Calculated properties

Formula, Symmetry, Case, Method, Remark, Result, measured
Sc2ZnAl3, R-3m, +1.5% biaxial (0001) strain at constant perpendicular cell length, r²SCAN, -, lowest optical phonon at the zone centre (negative if imaginary) 117.8 cm⁻¹, -
Pt4Ge4TeS3, R3, -, GW (G0W0@r²SCAN), -, calculated band gap 1.16 eV, -
Ti4Cd3Hg, I4/mmm, -, r²SCAN, -, density 8.139 g/cm³; mean distance to the nearest neighbour 2.915 Å; lattice constant a 5.830 Å; lattice constant c 8.756 Å; mean distance from the Cd site to its 12 nearest neighbours 2.976 Å, -
Sr2PtH4, I4/mmm, -, LAK, -, hole mass (harmonic mean over directions) 0.579 m_e, -
YScN2, C2/m, -, HSE06, -, calculated smallest direct gap 1.549 eV; hole mass (harmonic mean over directions) 0.363 m_e, -
Al3Se2S2, C2/m, -, HSE06, -, formation energy -0.89 eV/atom, -
CsMg4SbBi2, P4/mmm, -, LDA, -, elastic constant C13 13.37 GPa; elastic constant C33 34.91 GPa; elastic constant C44 12.91 GPa; Poisson's ratio (Hill average) 0.237; longitudinal speed of sound in a polycrystal 3.017 km/s; transverse speed of sound in a polycrystal 1.772 km/s, -
LuB, P2_1/m, -, PET-OMAD-S (machine-learned potential), -, volume 15.7 Å³/atom, -
RbK3Zn2Se4, Cm, -, r²SCAN, -, volume 30.2 Å³/atom, -
NiPt2Co, P4/mmm, -, PBEsol+DMFT, -, largest lasting moment of a d shell in the paramagnet 1.595 μB; largest instantaneous moment of a d shell 1.919 μB; mass enhancement of the quasiparticles 3.071, -
In2BiSbS2, Cm, "under uniaxial strain of -3% in the [010] direction, other dimensions fixed", r²SCAN+D3(BJ), -, mean distance to the nearest neighbour 2.631 Å; shortest distance from In to its first shell of neighbours 2.540 Å; longest distance from In to its first shell of neighbours 2.852 Å, -
AuGaSn, F-43m, -, M06-SX, -, density of states within about 0.2 eV of the Fermi level 0.293 states/eV per atom; mean Fermi velocity 13.02 10⁵ m/s, -
ZrCo2As2, I4/mmm, on the lattice of ZrCo2P2, r²SCAN+rVV10, -, net magnetic moment 0.26 μB/atom, -
RuPt3, I4/mmm, lattice parameters set to RuIr3 values, PBEsol, -, calculated band gap 0.00 eV, -
Cu2ZrSe3, C2/m, -, HISS+SOC, -, calculated smallest direct gap 1.593 eV, -
orthorhombic NiGe, -, "(010) biaxial strain, ε = -0.8%", MACE-MPA-0 (machine-learned potential), -, volume 13.7 Å³/atom, unstrained NiGe (Pnma): volume = 13.40 Å³/atom (diffraction)
HfPt3B, Pm-3m, -, HSE06, -, lowest optical phonon at the zone centre (negative if imaginary) -101.7 cm⁻¹, -
YRuGa, P-6m2, -, BEEF-vdW, -, volume 19.8 Å³/atom, -
NbPt2, Immm, "(001) biaxial strain, ε = +1.6%", HSE06, -, lowest optical phonon at the zone centre (negative if imaginary) 99.98 cm⁻¹, -
TiRh2Al, P4/mmm, -, r²SCAN+rVV10, -, volume 14.1 Å³/atom, -
Ti2Ge2O7, C2/m, lattice parameters set to Ti2Si2O7 values, AM05, -, density of states within about 0.4 eV of the Fermi level 0.479 states/eV per atom; spin polarisation near the Fermi level 83.16 %; largest spin moment on one atom 0.861 μB, -
CaAlNi4, F-43m, -, PBEsol, -, lowest optical phonon at the zone centre (negative if imaginary) 122.1 cm⁻¹, -
Al4P3As, R3m, external pressure of 2 GPa, GFN1-xTB (tight binding), -, volume 20.9 Å³/atom, -
AgAl7, P4/mmm, -, LDA+SOC, doubtful, density of states within about 0.2 eV of the Fermi level 0.383 states/eV per atom, -